Calculations on B-V2O5 in C2/c with r2SCAN, of the electrons alone, at long wavelengths yield a birefringence of 0.837 and a n of 2.844. In the lab, V2O5 (Pmmn) shows a refractive index of 2.42.

With HSE06+D3, we obtain for Ba2BiInSe5 (barium bismuth indium selenide) in Cmc21 a net magnetization of 0.00 μ_B/atom.

Calculations on KCu6Se6 (potassium copper selenide) in Fmmm (wavelength: 633, thickness: 10) with r2SCAN, from the optical spectrum yield a free-carrier plasma frequency ω_p of 2.98 eV.

With r2SCAN+rVV10, we obtain for HoAgSb2 (holmium silver antimonide) in P4/nmm (remark: 4f moments left out) a net magnetization of 0.00 μ_B/atom. When it is measured, the saturation moment per atom is 2.175 μB (in a saturating field, in the basal plane, 2 K, magnetisation).